Calculations on wurtzite CdSe [P63mc] with Stillinger-Weber (force field) yield a bulk modulus of 54 GPa. In experiments on it, the bulk modulus is 53 GPa (wurtzite). With DFT-PBEsol, we obtain for TaIr2Ga [I4/mmm] a bulk modulus of 281 GPa. With DFT-PBEsol, we obtain for Mg3Au2In [Pmc21] a bulk modulus of 61 GPa. With PET-OMat-S (machine-learned potential), we obtain for MnAuO3 [P21/m] (remark: not the ground state) a bulk modulus of 71 GPa.